DFT results

## rhombohedral Cr₃MgO₆ [R3]
r2SCAN results
volume: 10 Å³/atom

## tetragonal CSi₂U₃ [P4/mbm]
r2SCAN results
volume: 20 Å³/atom

## orthorhombic La₂MoO₆ [Ccce]
r2SCAN+rVV10 results
volume: 15 Å³/atom
experimental value: La2MoO6 (I-42m): volume = 14.85 Å³/atom (diffraction)

## triclinic LiClO₄·H₂O [P1]
r2SCAN+rVV10 results
volume: 10 Å³/atom

## orthorhombic BaB₂O₄ (barium borate) [P2₁2₁2₁]
r2SCAN results
volume: 14 Å³/atom
experimental value: BaB2O4 (R3c): volume = 13.66 Å³/atom (163 K, diffraction)

## rhombohedral KPt₂Se₃ [R3̄m]
r2SCAN+rVV10 results
volume: 25 Å³/atom

## Ra3AsAt2I [Pmmm]
r2SCAN results
volume: 52 Å³/atom

## rhombohedral BaCo₂O₈P₂ [R3̄]
r2SCAN+U results
volume: 12 Å³/atom
experimental value: volume = 12.15 Å³/atom (298 K, diffraction)

## Ba2SrSb2 [Pnma]
r2SCAN results
volume: 42 Å³/atom

## monoclinic F₈NiV [Pc]
r2SCAN+U results
volume: 13 Å³/atom

## tetragonal Fe₂Ir₅Zr [I4/mmm]
PBE results
volume: 15 Å³/atom

## Ag3FeCl6 [P-31m]
r2SCAN+rVV10 results
volume: 21 Å³/atom

## cubic F₆HgNiRb [F4̄3m]
r2SCAN+U results
volume: 16 Å³/atom

## monoclinic Ge₄Ta₂WYb₂ [P2₁/c]
r2SCAN results
volume: 18 Å³/atom

## tetragonal La₂Mo₂N₉W₃ [P4/mmm]
r2SCAN results
volume: 12 Å³/atom

## rhombohedral CrO₃Ti [R3c]
r2SCAN+rVV10 results
volume: 10 Å³/atom

## hexagonal Co₄MnNi [P6̄]
r2SCAN results
volume: 11 Å³/atom

## monoclinic Hf₅S₁₂Sn₂ [C2/m]
PBE results
volume: 26 Å³/atom

## TlSbO3 [R-3]
r2SCAN results
volume: 18 Å³/atom
experimental value: TlSbO3 (P6322): volume = 17.40 Å³/atom (diffraction)

## tetragonal Br₄CuFe [P4̄2c]
HSE06 results
volume: 36 Å³/atom

## Cr3TeBr7 [P3m1]
r2SCAN+U results
volume: 29 Å³/atom

## monoclinic MgO₆Pb₂Te [C2/m]
r2SCAN results
volume: 13 Å³/atom
experimental value: MgO6Pb2Te (Fm-3m): volume = 12.79 Å³/atom (diffraction)

## Ba2CuHgO4 [P4/mmm]
r2SCAN results
volume: 18 Å³/atom

## orthorhombic AlF₅Pb [Cmmm]
r2SCAN+rVV10 results
volume: 13 Å³/atom

## NaCl-type indium(III) arsenide
PBE results
volume: 24 Å³/atom
experimental value: InAs (F-43m): volume = 27.79 Å³/atom (diffraction)

## Fr5Co2O7 [Fmm2]
r2SCAN+U results
volume: 26 Å³/atom

## tetragonal FeNiO₆Sr₂ [I4/mmm]
r2SCAN results
volume: 11 Å³/atom

## monoclinic NbOCl₂ (niobium oxydichloride) [C2]
r2SCAN+rVV10 results
volume: 20 Å³/atom

## monoclinic Cr₂MnS₆Sr [C2/m]
PBE results
volume: 22 Å³/atom

## hexagonal ISbV₂ [P6̄m2]
r2SCAN results
volume: 24 Å³/atom

## monoclinic HLu₂NbO₆ [P2/c]
r2SCAN results
volume: 11 Å³/atom

## orthorhombic Cl₂Co₂O [Fddd]
r2SCAN results
volume: 16 Å³/atom